Calculated properties

RS-DDH predicts that Mg2HgZn2S5 [No. 160] has a theoretical lowest direct bandgap of 2.514 eV. PBEsol gives MgZrCo [Cmcm] (at 6 GPa) a theoretical energy band gap of 0.0 eV. HSE06 gives RbBeP [P-6m2] (on the lattice of RbBeAs) a lowest zone-center optical phonon frequency (negative if imaginary) of 95.97 1/cm. r²SCAN gives AlN [No. 136] (+1% isotropic strain within the (110) plane) a total energy per atom referenced to zero strain of 2.917 meV atom⁻¹ and an average in-plane stress (tensile positive) of 4.514 GPa. rMS-RPBEl predicts that Pb5SnS5Te [No. 156] (biaxially strained by -3% in the (11-20) plane, cell otherwise fixed) has a theoretical energy band gap of 0.0 eV. r²SCAN predicts that Sn3Ge8C [No. 156] (remark: without LO-TO splitting) has a top zone-centre optical mode of 594 1/cm. WC gives MoAl [No. 51] a density of states N(E) averaged over approximately EF ± 0.2 eV of 0.567 states/eV per atom and an average Fermi velocity of 5.157 10⁵ m/s. AM05 gives SrAu2Zn2 [No. 69] a mean atomic volume of 21 Å3/atom. PET-OMat-S (machine-learned potential) predicts that MnFe2Si [No. 225] (-1.6% isotropic strain within the (110) plane) has a mean atomic volume of 11 Å3/atom. Experimentally, unstrained MnFe2Si (Fm-3m) has a volume of 10.92 Å³/atom (diffraction). MACE-MPA-0 (machine-learned potential) predicts that MgHg2Zn2Se5 [No. 119] has a mean atomic volume of 27 Å3/atom. r²SCAN predicts that scheelite-type SrMoO4 [I41/a] (+4.5% biaxial strain in the (100) plane, other dimensions held) has a static k value of 11. Experiment gives unstrained SrMoO4 (I41/a) a static permittivity of 9.49 (ceramic, microwave frequency). mBEEF gives LuScAl2O6 [No. 146] (remark: doubtful: the cell isn't fully relaxed) a mean atomic volume of 10 Å3/atom. r2SCAN+D3(BJ) gives HfSnS2Te2 [No. 156] a lowest zone-center optical phonon frequency (negative if imaginary) of 16.77 1/cm. PBEsol predicts that Ag4Al3 [Immm] (+2% biaxial strain in the (001) plane, other dimensions held) has a density of states N(E) averaged over approximately EF ± 0.2 eV of 0.288 states/eV per atom, a total energy per atom referenced to zero strain of 8.398 meV atom⁻¹ and an average in-plane stress (tensile positive) of 4.006 GPa. WC predicts that AlAu2Cu9 [No. 164] has a mean atomic volume of 13 Å3/atom. PBEsol gives BaSrAl2Ga2O8 [No. 147] a θD from elastic constants of 427.0 K. r²SCAN predicts that CrSn2 [No. 180] (remark: not the ground state) has a lowest zone-center optical phonon frequency (negative if imaginary) of 17.60 1/cm. r²SCAN predicts that Rb2MgThSe4 [No. 10] has a lowest zone-center optical phonon frequency (negative if imaginary) of 53.95 1/cm, an orientationally averaged electronic relative permittivity εr,∞ of 4.785 and a long-wavelength refractive index n∞ averaged over polarisation directions of 2.187. BEEF-vdW gives rutile VO2 [P42/mnm] (+1% uniaxial strain along [110]) a mean atomic volume of 10 Å3/atom. As measured, unstrained VO2 (P42/mnm) has a volume of 9.77 Å³/atom (diffraction). PET-MAD-S 1.6 (machine-learned potential) predicts that LaGaSi2 [No. 164] has a formation enthalpy of -0.5 eV/atom. vdW-DF3-opt2 gives CaMg5P4 [P-3m1] (+2.4% biaxial strain in the (0001) plane) a total energy per atom referenced to zero strain of 10.10 meV atom⁻¹ and an average in-plane stress (tensile positive) of 3.187 GPa. vdW-DF-cx predicts that WP2 [No. 12] (uniaxial strain ∥ [100]: +1.5%) has a density of states N(E) averaged over approximately EF ± 0.2 eV of 0.299 states/eV per atom. r2SCAN+D3(BJ) gives Cd2MgZn3O6 [No. 1] an electron effective mass m* of 0.18 mₑ. r2SCAN+SOC gives Ti2Sn [No. 194] (at a pressure of 12 GPa) a mean atomic volume of 17 Å3/atom. As measured, Ti2Sn (P63/mmc) at ambient pressure has a volume of 17.81 Å³/atom (diffraction).